GaN, +3% biaxial strain parallel to (11-20), zero out-of-plane strain by HSE06 hybrid DFT -> calculated smallest valence-to-conduction band gap at the same k-point 2.615 eV [lab value: unstrained GaN (P63mc): band gap = 3.34 eV]
B2CS (I-42d) by HSE06 hybrid DFT -> calculated smallest valence-to-conduction band gap at the same k-point 2.238 eV, direction-averaged hole mass m_h (harmonic mean) 0.328 m_e
Sr2CN2F2 (P-3m1), -1% uniaxial strain along [1-100] by optPBE-vdW -> calculated smallest valence-to-conduction band gap at the same k-point 3.626 eV
Li₂CsAs (R-3m) by MS2 -> calculated smallest valence-to-conduction band gap at the same k-point 0.894 eV
delafossite AgAlO2 (R-3m), -0.8% biaxial strain in the (0001) plane by HSE06 hybrid DFT -> calculated smallest valence-to-conduction band gap at the same k-point 4.180 eV
orthorhombic BaSi₂, +1.6% biaxial strain parallel to (010), zero out-of-plane strain by r2SCAN meta-GGA -> calculated smallest valence-to-conduction band gap at the same k-point 1.218 eV [lab value: BaSi2 (Pnma): smallest direct gap = 1.39 eV (film, 500 nm, 295 K, direct absorption edge from photocurrent spectrum)]
SrBaNF (R3m) by DFT (PBEsol) -> calculated smallest valence-to-conduction band gap at the same k-point 1.933 eV
ordered Cd₀.₂₅Mg₀.₇₅S₀.₇₅Se₀.₂₅ (Pmm2) by HSE06 hybrid DFT -> calculated smallest valence-to-conduction band gap at the same k-point 3.441 eV
ordered Cd₀.₇₅Mg₀.₂₅Se₀.₅Te₀.₅ (P3m1) by DFT-LDA -> calculated smallest valence-to-conduction band gap at the same k-point 0.431 eV
Si₂CN₄ (Aea2), +2.4% strain along [100], no Poisson relaxation by HISS -> calculated smallest valence-to-conduction band gap at the same k-point 6.678 eV, strain energy per atom 5.142 meV per atom, σ (uniaxial, tension positive) 5.297 GPa
Sr2PbO4-type SnCd₂O₄, +2.4% biaxial strain parallel to (100), zero out-of-plane strain by GW (G0W0@r²SCAN) -> calculated smallest valence-to-conduction band gap at the same k-point 1.443 eV
GaSrH₅ (P2₁), constrained to the BaGaH₅ lattice by GW (G0W0@r²SCAN) -> calculated smallest valence-to-conduction band gap at the same k-point 5.505 eV
Li₃FrS₂ (P-3m1) by r2SCAN meta-GGA -> calculated smallest valence-to-conduction band gap at the same k-point 3.164 eV
BeMgZn2S4 (P-42m), -0.5% biaxial strain in the (100) plane by DD-r²SCANH -> calculated smallest valence-to-conduction band gap at the same k-point 4.872 eV
ZnGaInO₄ (R3m), shear strain of +3% between the [0001] and [11-20] directions by GW (G0W0@r²SCAN) -> calculated smallest valence-to-conduction band gap at the same k-point 3.091 eV [lab value: unstrained ZnGaInO4 (R-3m): band gap = 3.27 eV (powder, optical gap)]
ordered Ge₀.₆₂₅Si₀.₃₇₅ (Cm), -2% isotropic strain within the (010) plane by GFN1-xTB (tight binding) (remark: doubtful: the gap is so narrow that the bands may be crossed or inverted) -> calculated smallest valence-to-conduction band gap at the same k-point 0.481 eV
δ-GaSe, uniaxial [1-100] strain of +1% by vdW-DF-cx -> calculated smallest valence-to-conduction band gap at the same k-point 0.813 eV [lab value: GaSe (P63mc): band gap = 3.0 eV (film, 2 layers, 77 K, scanning tunnelling spectroscopy)]
MgCa₃BaTe₅ (Cm) by BEEF-vdW -> calculated smallest valence-to-conduction band gap at the same k-point 2.117 eV
Al₂GaBN₄ (I-4), -3% isotropic strain within the (001) plane by DD-RSH-CAM -> calculated smallest valence-to-conduction band gap at the same k-point 5.237 eV
TiO2 (C2/m), on the lattice of ZrO2 by OFR2 -> calculated smallest valence-to-conduction band gap at the same k-point 2.165 eV [lab value: unstrained TiO2 (anatase, I41/amd): smallest direct gap = 3.5 eV]
ordered In₀.₇₅Ga₀.₂₅P₀.₇₅As₀.₂₅ (Cm) by GW (G0W0@r²SCAN) -> calculated smallest valence-to-conduction band gap at the same k-point 1.136 eV
ordered Sn₀.₁Si₀.₃Ge₀.₆ (Cm), at a pressure of 4 GPa by HSE06 hybrid DFT -> calculated smallest valence-to-conduction band gap at the same k-point 1.089 eV
orthorhombic PbCsBr₃, uniaxial [001] strain of +0.8% by r2SCAN meta-GGA -> calculated smallest valence-to-conduction band gap at the same k-point 3.405 eV
Ga₃AsSb₂ (I-4m2) by HISS -> calculated smallest valence-to-conduction band gap at the same k-point 0.939 eV